DFT results

We ran r²SCAN on Cs2IrO3 (#71) (remark: the magnetic order is undecided) and found that its maximum on-site magnetic moment is 0.59 Bohr magnetons, its μ_0M_s is 0.15 T, its absolute spin polarisation at the Fermi level is 59 % and its energy gain of the FM state over the most stable alternative spin configuration is 0.0 meV per magnetic atom.

When GeLiMnPd (#216) is calculated with r²SCAN, the maximum on-site magnetic moment is 4.05 Bohr magnetons, the μ_0M_s is 0.85 T, the absolute spin polarisation at the Fermi level is 31 % and the energy gain of the FM state over the most stable alternative spin configuration is 118 meV per magnetic atom.

When LaCoSi (P4/nmm) is calculated with r2SCAN+rVV10 (remark: the magnetic order is undecided), the maximum on-site magnetic moment is 0.84 Bohr magnetons, the μ_0M_s is 0.00 T, the absolute spin polarisation at the Fermi level is 0.0 % and the energy gain of the FM state over the most stable alternative spin configuration is -3 meV per magnetic atom.

When hexagonal pentatantalum trisilicide (#193) is calculated with r²SCAN, the maximum on-site magnetic moment is 0.06 Bohr magnetons, the μ_0M_s is 0.03 T, the absolute spin polarisation at the Fermi level is 18 % and the energy gain of the FM state over the most stable alternative spin configuration is 2 meV per magnetic atom.

When Cl2F2K2Ni (#139) is calculated with r²SCAN, the maximum on-site magnetic moment is 1.67 Bohr magnetons, the μ_0M_s is 0.00 T and the energy gain of the FM state over the most stable alternative spin configuration is -66 meV per magnetic atom.

We ran r2SCAN+U on Ca2FeO6Sb (#146) and found that its maximum on-site magnetic moment is 4.01 Bohr magnetons, its μ_0M_s is 0.00 T and its energy gain of the FM state over the most stable alternative spin configuration is -27 meV per magnetic atom.

We ran r2SCAN+rVV10 on Li6PdBr8 (Fm-3m) and found that its maximum on-site magnetic moment is 1.14 Bohr magnetons, its μ_0M_s is 0.00 T and its energy gain of the FM state over the most stable alternative spin configuration is -31 meV per magnetic atom.

We ran r²SCAN on Fe2O9Sr3Ti (#123) (remark: the magnetic order is undecided) and found that its maximum on-site magnetic moment is 3.22 Bohr magnetons, its μ_0M_s is 0.54 T, its absolute spin polarisation at the Fermi level is 59 % and its energy gain of the FM state over the most stable alternative spin configuration is 2 meV per magnetic atom.

When CuF4Mn (#12) is calculated with r2SCAN+U (remark: the magnetic order is undecided), the maximum on-site magnetic moment is 4.31 Bohr magnetons, the μ_0M_s is 0.67 T and the energy gain of the FM state over the most stable alternative spin configuration is -28.4 meV per magnetic atom.

We ran r²SCAN on MoO6Sr2Ta (#11) and found that its maximum on-site magnetic moment is 1.32 Bohr magnetons, its μ_0M_s is 0.00 T and its energy gain of the FM state over the most stable alternative spin configuration is -300.8 meV per magnetic atom.

We ran r²SCAN on Li2CoOS (Pmma) and found that its maximum on-site magnetic moment is 2.29 Bohr magnetons, its μ_0M_s is 0.00 T and its energy gain of the FM state over the most stable alternative spin configuration is -88 meV per magnetic atom.

We ran r²SCAN on GeN2U2 (#139) (remark: the magnetic order is undecided) and found that its maximum on-site magnetic moment is 1.25 Bohr magnetons, its μ_0M_s is 0.00 T, its absolute spin polarisation at the Fermi level is 0.0 % and its energy gain of the FM state over the most stable alternative spin configuration is -1 meV per magnetic atom.

We ran r²SCAN on B4CrNb (#191) and found that its maximum on-site magnetic moment is 2.38 Bohr magnetons, its μ_0M_s is 0.00 T, its absolute spin polarisation at the Fermi level is 0.0 % and its energy gain of the FM state over the most stable alternative spin configuration is -27 meV per magnetic atom.

We ran r2SCAN+rVV10 on K3Pb2Cl8 (P-1) (remark: the magnetic order is undecided) and found that its maximum on-site magnetic moment is 0.18 Bohr magnetons, its μ_0M_s is 0.00 T and its energy gain of the FM state over the most stable alternative spin configuration is -1 meV per magnetic atom.

We ran r2SCAN+rVV10 on BiEuLi (#62) and found that its maximum on-site magnetic moment is 6.92 Bohr magnetons, its μ_0M_s is 1.00 T, its absolute spin polarisation at the Fermi level is 100 % and its energy gain of the FM state over the most stable alternative spin configuration is 8 meV per magnetic atom.

When Ba4Cl4O5Ti2 (#123) is calculated with r2SCAN+U, the maximum on-site magnetic moment is 0.62 Bohr magnetons, the μ_0M_s is 0.00 T, the absolute spin polarisation at the Fermi level is 0.0 % and the energy gain of the FM state over the most stable alternative spin configuration is -7 meV per magnetic atom.

When H4MnN2 (#15) is calculated with r2SCAN+rVV10, the maximum on-site magnetic moment is 3.75 Bohr magnetons, the μ_0M_s is 0.00 T and the energy gain of the FM state over the most stable alternative spin configuration is -275.3 meV per magnetic atom.

When Fe5PS3Y (#6) is calculated with r²SCAN (remark: the magnetic order is undecided), the maximum on-site magnetic moment is 2.96 Bohr magnetons, the μ_0M_s is 0.00 T, the absolute spin polarisation at the Fermi level is 0.0 % and the energy gain of the FM state over the most stable alternative spin configuration is -2.2 meV per magnetic atom.

We ran PBE on Cs2Cr2Se3 (P21/m) and found that its maximum on-site magnetic moment is 3.03 Bohr magnetons, its μ_0M_s is 0.00 T and its energy gain of the FM state over the most stable alternative spin configuration is -269 meV per magnetic atom.

When CaO3V (#99) is calculated with r2SCAN+U+rVV10, the maximum on-site magnetic moment is 0.70 Bohr magnetons, the μ_0M_s is 0.00 T and the energy gain of the FM state over the most stable alternative spin configuration is -61 meV per magnetic atom.

When CoF4 (cobalt tetrafluoride) (#64) is calculated with r²SCAN, the maximum on-site magnetic moment is 2.11 Bohr magnetons, the μ_0M_s is 0.00 T and the energy gain of the FM state over the most stable alternative spin configuration is -25 meV per magnetic atom.

We ran r2SCAN+U on FMnO (#14) and found that its maximum on-site magnetic moment is 3.28 Bohr magnetons, its μ_0M_s is 0.00 T and its energy gain of the FM state over the most stable alternative spin configuration is -20 meV per magnetic atom.

When F4La2MnSi (#129) is calculated with r2SCAN+U, the maximum on-site magnetic moment is 4.08 Bohr magnetons, the μ_0M_s is 0.00 T, the absolute spin polarisation at the Fermi level is 0.0 % and the energy gain of the FM state over the most stable alternative spin configuration is -237.1 meV per magnetic atom.

When O4PbTc (#88) is calculated with r²SCAN, the maximum on-site magnetic moment is 0.40 Bohr magnetons, the μ_0M_s is 0.00 T, the absolute spin polarisation at the Fermi level is 0.0 % and the energy gain of the FM state over the most stable alternative spin configuration is -14.6 meV per magnetic atom.

Measurements on Rh2Si2U (I4/mmm) find an ordered moment of 1.96 μB (powder, for U, 4.2 K, neutron diffraction). We ran r²SCAN on Rh2Si2U (#129) and found that its maximum on-site magnetic moment is 2.23 Bohr magnetons, its μ_0M_s is 0.00 T, its absolute spin polarisation at the Fermi level is 0.0 % and its energy gain of the FM state over the most stable alternative spin configuration is -44 meV per magnetic atom.

We ran r²SCAN on K2RuSe2 (#71) and found that its maximum on-site magnetic moment is 1.42 Bohr magnetons, its μ_0M_s is 0.00 T and its energy gain of the FM state over the most stable alternative spin configuration is -158 meV per magnetic atom.

When CoF3 (R-3c) is measured, the ordered moment is 4.4 μB (for Co, 4.2 K). When CoF3 (cobalt trifluoride) (#141) is calculated with r2SCAN+U, the maximum on-site magnetic moment is 3.15 Bohr magnetons, the μ_0M_s is 0.00 T and the energy gain of the FM state over the most stable alternative spin configuration is -101 meV per magnetic atom.

We ran r2SCAN+rVV10 on Ba5In2Sn (I4/mcm) and found that its maximum on-site magnetic moment is 0.08 Bohr magnetons, its μ_0M_s is 0.06 T, its absolute spin polarisation at the Fermi level is 56 % and its energy gain of the FM state over the most stable alternative spin configuration is 15 meV per magnetic atom.

We ran r²SCAN on Fe3Ti (#225) and found that its maximum on-site magnetic moment is 2.70 Bohr magnetons, its μ_0M_s is 1.27 T and its absolute spin polarisation at the Fermi level is 50 %.

When B5CoTaV (#38) is calculated with r²SCAN, the maximum on-site magnetic moment is 0.66 Bohr magnetons, the μ_0M_s is 0.00 T, the absolute spin polarisation at the Fermi level is 0.0 % and the energy gain of the FM state over the most stable alternative spin configuration is -14 meV per magnetic atom.

When AuGaLiMn (#216) is calculated with r²SCAN, the maximum on-site magnetic moment is 4.09 Bohr magnetons, the μ_0M_s is 0.79 T, the absolute spin polarisation at the Fermi level is 13 % and the energy gain of the FM state over the most stable alternative spin configuration is 138 meV per magnetic atom.

Measurements on LaMnO3 (perovskite, Pnma) find an ordered moment of 3.9 μB (for Mn). When LaMnO3 (C2/c) is calculated with r2SCAN+U, the maximum on-site magnetic moment is 3.46 Bohr magnetons, the μ_0M_s is 0.77 T, the absolute spin polarisation at the Fermi level is 100 % and the energy gain of the FM state over the most stable alternative spin configuration is 101 meV per magnetic atom.